DFT results

According to SevenNet-l3i5 (machine-learned potential), the indium gallium oxide InGaO₃ (Pm3̄m, #221) has a mean atomic volume of 11.4 Å^3/atom. When InGaO3 (P63/mmc) is measured, the volume is 11.42 Å³/atom (diffraction).
According to PBE+D3(BJ), WS2 (P63/mmc) (-1.2% uniaxial strain along [11-20]) has a mean atomic volume of 17.3 Å^3/atom. In experiments on unstrained WS2 (P63/mmc), the volume is 17.68 Å³/atom (diffraction).
According to GGA-PBE, the lanthanum scandium indium oxide La₂ScInO₆ (Fm3̄m, #225) has a mean atomic volume of 14.1 Å^3/atom.
At the GGA-PBE level, gamma-tin nitride (pressurized to 6 GPa) shows a mean atomic volume of 13.2 Å^3/atom.
According to GGA-PBEsol, the titanium molybdenum aluminum carbide Ti₃Mo₃Al₂C₄ (P3̄m1, #164) has a mean atomic volume of 12.1 Å^3/atom.
At the GGA-PBEsol level, Cs2AuCl4 (I4/mmm) shows a mean atomic volume of 31.8 Å^3/atom.
According to GGA-PBEsol, the zirconium hafnium oxide ZrHfO₄ (I4̄m2, #119) has a mean atomic volume of 14.1 Å^3/atom.
At the GGA-PBE level, intermetallic Mg₆ZnSn (P4/mmm, #123) shows a mean atomic volume of 21.6 Å^3/atom.
At the GGA-PBEsol level, the strontium bismuth antimonide Sr₄BiSb (Cmcm, #63) shows a mean atomic volume of 37.1 Å^3/atom.
According to GGA-PBEsol, Hf₃CN (R3̄, #148) has a mean atomic volume of 13.9 Å^3/atom.
According to DFT-LDA, the cesium lithium lanthanum fluoride Cs₂LiLaF₆ (Fm3̄m, #225) has a mean atomic volume of 16.5 Å^3/atom.
At the AM05 level, antiperovskite Sc₃InB (pressurized to 6 GPa) shows a mean atomic volume of 18.7 Å^3/atom. Measurements on Sc3InB (Pm-3m) at ambient pressure find a volume of 18.96 Å³/atom (diffraction).
At the PET-MAD-S 1.6 (machine-learned potential) level, gallium bismuthide (P4/mmm, #123) shows a mean atomic volume of 26.1 Å^3/atom.
According to GGA-PBEsol, the manganese silver nitride Mn₃AgN (P4̄m2, #115) has a mean atomic volume of 11.6 Å^3/atom. Measurements on Mn3AgN (Pm-3m) find a volume of 12.99 Å³/atom (diffraction).
According to CHGNet 0.3.0 (machine-learned potential), rock salt indium arsenide (Fm3̄m, #225) has a mean atomic volume of 23.6 Å^3/atom. In the lab, InAs (F-43m) shows a volume of 27.79 Å³/atom (diffraction).
At the r²SCAN level, TiTa2NbC4 (C2/m) (+2% uniaxial strain along [100]) shows a mean atomic volume of 11.1 Å^3/atom.
At the SCAN level, intermetallic LaY (P6̄m2, #187) (+2.4% (0001) biaxial strain) shows a mean atomic volume of 36.4 Å^3/atom.
At the RPBE+D3 level, the lithium zinc boride LiZnB₂ (P6̄m2, #187) (pressurized to 6 GPa) shows a mean atomic volume of 9.9 Å^3/atom.
At the DFT-LDA level, the sodium bismuth niobium oxide NaBi₂NbO₆ (P4mm, #99) shows a mean atomic volume of 14.4 Å^3/atom.
At the PBE+D3(BJ) level, In₂SbBi (P4mm, #99) shows a mean atomic volume of 28.6 Å^3/atom.
At the SevenNet-l3i5+D3(BJ) (machine-learned potential) level, Al₂CS (R3m, #160) shows a mean atomic volume of 15.2 Å^3/atom.
At the r²SCAN level, Ba2ScTaO6 (P4/mmm) shows a mean atomic volume of 14.0 Å^3/atom.
At the MACE-MPA-0 (machine-learned potential) level, CoNi (P63/mmc) shows a mean atomic volume of 11.0 Å^3/atom.
At the CHGNet 0.3.0 (machine-learned potential) level, Bi (P4/nmm) (remark: doubtful) shows a mean atomic volume of 35.3 Å^3/atom. In the lab, Bi (R-3m) shows a volume of 35.39 Å³/atom (diffraction).
At the rev-vdW-DF2 level, Ge₂SbGaTe₅ (P3m1, #156) shows a mean atomic volume of 28.3 Å^3/atom.
According to PET-OMat-S (machine-learned potential), the calcium iron niobium oxide Ca₂FeNbO₆ (Pmm2, #25) has a mean atomic volume of 13.0 Å^3/atom.
At the PET-OMAD-S (machine-learned potential) level, Ge₂Sb₂S₅ (Cm, #8) shows a mean atomic volume of 22.5 Å^3/atom.
At the SevenNet-0 (machine-learned potential) level, the aluminum hafnium zirconium carbide Al₄HfZrC₅ (R3m, #160) shows a mean atomic volume of 12.0 Å^3/atom.
At the WC level, niobium arsenide (I4₁md, #109) (-2% (001) biaxial strain) shows a mean atomic volume of 17.0 Å^3/atom. In the lab, unstrained NbAs (I41md) shows a volume of 17.39 Å³/atom (diffraction).
According to r²SCAN, the sodium manganese vanadium fluoride NaMnVF₆ (P4₂nm, #102) (+1% (001) biaxial strain) has a mean atomic volume of 12.8 Å^3/atom.
At the SevenNet-l3i5 (machine-learned potential) level, the beryllium copper oxide BeCu₃O₄ (P3m1, #156) shows a mean atomic volume of 10.3 Å^3/atom.
At the GGA-PBE level, NiHI (P63/mmc) shows a mean atomic volume of 18.1 Å^3/atom.